Computed values

Within GGA-PBEsol, lithium zinc phosphide (LiZnP) in F-43m, no. 216 (uniaxial strain ε = +1% along [001]) is found to have a static dielectric constant of 15.2. When unstrained LiZnP (zincblende, F-43m) is measured, the static permittivity is 9.6.
Within PET-OMat-S (machine-learned potential), the lead zirconium niobium oxide Pb3ZrNb2O9 in P4/mmm, no. 123 (under biaxial strain of +2% in the (001) plane, other dimensions fixed) is found to have an energy relative to the unstrained cell of 13.27 meV/atom and a mean in-plane stress, positive in tension of 7.104 GPa.
In1 K1 P2 S7 in C2, no. 5 ((001) in-plane biaxial strain of -1.5%) was studied in GGA-PBEsol, where its lattice constant a equals 8.629 Å, its lattice constant b equals 9.827 Å, its lattice constant c equals 6.396 Å, its density equals 2.734 g/cm³, its mean distance to the nearest neighbour equals 2.200 Å and its shortest distance from K to its first shell of neighbours equals 3.325 Å. In experiments on In1 K1 P2 S7 (C2), a = 8.751, b = 9.969, c = 6.315 Å (X-ray diffraction on a twinned crystal, on the paper's own axes). In experiments on unstrained In1 K1 P2 S7 (phase not stated), the density is 2.686 g/cm³ (single crystal, calculated from X-ray cell).
Within MACE-MPA-0+D3(BJ) (machine-learned potential), TaNbO5 in I4mm is found to have a volume of 19.2 Å³/atom.
the titanium vanadium silicide Ti3VSi8 in Amm2, no. 38 was studied in GGA-PBE, where its density of states within about 0.4 eV of the Fermi level equals 0.379 states/eV per atom.
Within r²SCAN, the calcium barium zirconium oxide CaBaZr2O6 in P4/mmm, no. 123 is found to have an electron effective mass of 0.52 m_e.
the Rh-Ru-Al compound RhRuAl2 in P4/mmm, no. 123 was studied in WC, where its calculated band gap equals 0.00 eV.
Within GGA-PBEsol, Ge1 Hf1 O6 Zn2 in R3, no. 146 is found to have an electron effective mass of 0.30 m_e.
Ge2 S1 Se1 in Pmn2_1, no. 31 ([100]–[001] shear strain: +3.6%) was studied in GGA-PBE (remark: doubtful: it includes the strain energy of another functional's geometry), where its energy relative to the unstrained cell equals 2.888 meV/atom.
c-boron phosphide ((001) in-plane biaxial strain of +0.75%) was studied in GGA-PBEsol (remark: without LO-TO splitting), where its highest zone-center phonon equals 818 cm-1. In experiments on unstrained BP (zinc blende, F-43m), the highest zone-centre phonon is 794 cm⁻¹ (300 K, Raman scattering).
Within GGA-PBE, the manganese iron germanide Mn2FeGe in Ama2, no. 40 (uniaxial strain ε = -4.5% along [001]) is found to have a longest distance from Mn to its first shell of neighbours of 2.666 Å and a mean transverse strain of 1.222 %.
Ge1 Si7 in Pm, no. 6 (uniaxial strain ε = +1.2% along [001]) was studied in PET-MAD-S 1.6 (machine-learned potential) (remark: without LO-TO splitting), where its highest zone-center phonon equals 498 cm-1.
C2 Si1 Ta1 Ti2 in P-6m2, no. 187 (uniaxial strain ε = +0.8% along [11-20]) was studied in r²SCAN, where its density of states within about 0.4 eV of the Fermi level equals 0.351 states/eV per atom, its energy relative to the unstrained cell equals 0.527 meV/atom and its uniaxial stress, positive in tension equals 1.977 GPa.
the titanium vanadium silicide TiV2Si6 in C222, no. 21 was studied in GGA-PBEsol, where its density of states within about 0.2 eV of the Fermi level equals 0.334 states/eV per atom.
Within GGA-PBEsol, 4H-barium manganite ((11-20) in-plane biaxial strain of -3%) (remark: not the ground state) is found to have a volume of 12.0 Å³/atom. Measurements on unstrained BaMnO3 (R-3m) find a volume of 12.93 Å³/atom (diffraction).
Within LDA, 4H-germanium in P6_3/mmc, no. 194 (initial space group P63/mmc) is found to have an elastic constant C44 of 46.94 GPa, a Poisson's ratio (Hill average) of 0.200, a Vickers hardness (empirical estimate) of 8.343 GPa, a longitudinal speed of sound in a polycrystal of 5.159 km/s, a transverse speed of sound in a polycrystal of 3.160 km/s and an elastic Debye temperature of 371.8 K. Experimentally, Ge (Fd-3m) has a Poisson's ratio of 0.207 (isotropic average of measured elastic constants), a longitudinal speed of sound of 5400 m/s, or 5.4 km/s and a transverse speed of sound of 3.26 km/s. Experimentally, Ge (diamond, Fd-3m) has a Knoop hardness of 800 kgf/mm² (298 K). Experimentally, Ge (phase not stated) has a Debye temperature of 377 K (150 K, calorimetric).
rutile titanium dioxide ((001) in-plane biaxial strain of +0.5%) was studied in r²SCAN (remark: doubtful: two programs disagree under PBEsol), where its lowest optical phonon at the zone centre (negative if imaginary) equals 65.34 cm⁻¹.
Within PBE+D3(BJ), Zn2PCl in P3m1 (-3.6% biaxial strain in the (0001) plane) is found to have a volume of 20.9 Å³/atom.
Within GGA-PBE, ilmenite-type zinc metatitanate is found to have a density of 5.015 g/cm³, a mean distance to the nearest neighbour of 1.916 Å, a lattice constant a of 5.126 Å, a lattice constant c of 14.08 Å and a mean distance from the Zn site to its 6 nearest neighbours of 2.157 Å. Experiment gives it a density of 5.16 g/cm³ and a = 5.08, c = 13.933 Å (ilmenite).
the Ta-Zn-Sn compound Ta2ZnSn in Pmmm, no. 47 was studied in GGA-PBE, where its calculated band gap equals 0.00 eV.
the bismuth titanium iron oxide Bi2TiFeO6 in Amm2, no. 38 was studied in r²SCAN, where its magnetic moment equals 0.40 μB/atom.
B2 N1 P1 in P-6m2, no. 187 was studied in rVV10, where its density equals 2.159 g/cm³, its mean distance to the nearest neighbour equals 1.691 Å, its lattice constant a equals 2.929 Å, its lattice constant c equals 6.895 Å and its mean distance from the B site to its 3 nearest neighbours equals 1.691 Å.
the strontium titanium niobium oxide Sr2TiNbO6 in P4/mmm, no. 123 ((110) in-plane biaxial strain of -2.4%) was studied in r2SCAN+rVV10, where its density of states within about 0.2 eV of the Fermi level equals 0.186 states/eV per atom.
Within PBE+D3(BJ), S1 Te1 W1 in R3m, no. 160 is found to have a volume of 20.3 Å³/atom.